DFT results

CsGdHgSe$_3$ (space group No. 63); DFT (r2SCAN); cohesive energy per atom 3.57 eV per atom
marcasite-type RuP$_2$; B3LYP; calculated smallest direct gap 2.12 eV
ScSI (space group No. 59); DFT-PBE; unit-cell parameter a 3.924 angstrom; cell parameter along the b axis 5.099 angstrom; cell parameter along the c axis 10.075 angstrom
h-LuMnO$_3$ (space group No. 185); PBE+U; elastic stiffness constant C$_{33}$ 311 GPa; elastic stiffness constant C$_{44}$ 93.3 GPa; elastic stiffness constant C$_{66}$ 53.0 GPa
Ba2YbTaO6 (space group Fm-3m); BLYP; magnetic moment per atom 0.10 Bohr magnetons per atom
chalcopyrite AgFeSe$_2$; r2SCAN0; unit-cell parameter a 5.972 angstrom; cell parameter along the c axis 11.000 angstrom
CaMg$_2$ (space group No. 194); AM05; average volume per atom 27.8 Å³/atom; vs experimental value: volume = 28.62 Å³/atom (diffraction)
A15 V$_3$Ge (space group No. 223); r2SCAN+rVV10; average volume per atom 13.2 Å³/atom; vs experimental value: volume = 13.69 Å³/atom (diffraction)
Ta$_4$AlC$_3$ MAX phase; MS2; compression modulus 255 GPa; vs experimental value: bulk modulus = 261 GPa (powder, anvil cell compression)
IrSn$_2$ (space group No. 225); rev-vdW-DF2; heat of formation -0.26 eV per atom
EuIr$_2$Si$_2$ (space group No. 139); r2SCAN+rVV10; average volume per atom 16.9 Å³/atom; vs experimental value: volume = 16.78 Å³/atom (diffraction)
alpha-CsCl (space group No. 221); PBE+D3; electronic part of the relative permittivity (ε$_{el}$) 2.83; vs experimental value: electronic permittivity = 2.62
pyrite CoS$_2$; DFT (LDA); effective isotropic shear modulus μ 104 GPa; polycrystalline elastic modulus E 258 GPa; isotropic transverse contraction ratio 0.240; elastic stiffness constant C$_{11}$ 352 GPa; elastic stiffness constant C$_{12}$ 71.7 GPa; elastic stiffness constant C$_{13}$ 71.7 GPa
CrCl$_3$ (space group No. 12); BLYP (remark: it relaxed far from the starting structure); Cr spin magnetic moment m$_s$ 2.69 μB; vs experimental value: CrCl3 (R-3): ordered moment = 2.86 μB (for Cr, at 5.5 K, by neutron diffraction, on a single crystal)
yellow-phase CsPbI$_3$, based on the r²SCAN-rVV10 crystal structure; r2SCAN+rVV10 with independent particles and HSE06's gap, where absorption reaches 1 per μm (remark: by direct transitions alone, 0.09 eV above the indirect gap); calculated optical gap 3.29 eV
hcp Ho (space group P63/mmc); DFT (r2SCAN) (remark: 4f moments left out); Ho spin magnetic moment m$_s$ 0.35 μB; vs experimental value: ordered moment = 9.5 μB (hexagonal, for Ho, neutron diffraction)
antifluorite Li2Se (space group Fm-3m); r2SCAN+D4; heat of formation -1.43 eV per atom; vs experimental value: formation enthalpy = -420.1 kJ/mol, or -1.451 eV/atom (298 K)
chalcopyrite CdSiAs2 (space group I-42d), on the r2SCAN structure; G0W0@PBE; calculated smallest direct gap 1.24 eV; vs experimental value: band gap = 1.55 eV (chalcopyrite, 298 K, direct)
BaGa4Se7 (space group Pc); DFT-PBE; average volume per atom 27.9 Å³/atom; vs experimental value: volume = 26.01 Å³/atom (93 K, diffraction)
monazite-type SrSeO$_4$; vdW-DF2; heat of formation -1.81 eV per atom; vs experimental value: formation enthalpy = -1143 kJ/mol (298 K)
C15 HfMo$_2$; DFT (r2SCAN); cohesive energy per atom 6.04 eV per atom
MnPt (space group No. 123); PBE+D3; unit-cell parameter a 2.773 angstrom; cell parameter along the c axis 3.684 angstrom; vs experimental value: a = 2.83, c = 3.66 Å (diffraction)
euclase (BeAlSiO$_4$(OH)); DFT (r2SCAN); static dielectric constant κ 6.5; vs experimental value: static permittivity = 6.64 (a mean over directions, by parallel-plate capacitance, on a single crystal)
PrH$_2$ (space group No. 225); DFT-PBEsol; unit-cell parameter a 5.500 angstrom; vs experimental value: a = 5.491 Å (diffraction)
GdPd (space group Cmcm); B3LYP; Gd spin magnetic moment m$_s$ 7.08 μB
In$_6$S$_7$ (space group No. 11); MS2; average volume per atom 23.1 Å³/atom; vs experimental value: volume = 22.86 Å³/atom (diffraction)
Ni$_3$Sn$_4$ (space group No. 12); r2SCAN+rVV10; average volume per atom 17.5 Å³/atom; vs experimental value: volume = 17.86 Å³/atom (diffraction)
zircon-type LuVO$_4$; vdW-DF-cx (remark: without LO-TO splitting); maximum zone-center phonon frequency (no LO-TO splitting) 904 cm⁻¹; vs experimental value: highest zone-centre phonon = 901 cm⁻¹ (Raman)
C15 NbCr$_2$ (space group No. 227); rVV10; effective isotropic shear modulus μ 67.1 GPa; polycrystalline elastic modulus E 183 GPa; isotropic transverse contraction ratio 0.366; elastic stiffness constant C$_{11}$ 306 GPa; elastic stiffness constant C$_{12}$ 188 GPa; elastic stiffness constant C$_{13}$ 188 GPa; vs experimental value: shear modulus = 79.6 GPa (experiment quoted from Chu et al. 1995), Young's modulus = 220 GPa (Laves, 298 K, approximate value), Poisson's ratio = 0.32 (experiment quoted from Thoma et al. 1997)
rock-salt RbBr (space group Fm-3m); rev-vdW-DF2; calculated smallest direct gap 4.12 eV; vs experimental value: band gap = 7.4 eV (rocksalt)
Cs$_2$HgSn$_3$Se$_8$ (space group No. 19); r2SCAN+rVV10; cohesive energy per atom 3.17 eV per atom
EuIrGe$_3$ (space group No. 107); BLYP; effective isotropic shear modulus μ 31.9 GPa; polycrystalline elastic modulus E 83.7 GPa; isotropic transverse contraction ratio 0.310; elastic stiffness constant C$_{11}$ 128 GPa; elastic stiffness constant C$_{12}$ 37.8 GPa; elastic stiffness constant C$_{13}$ 50.9 GPa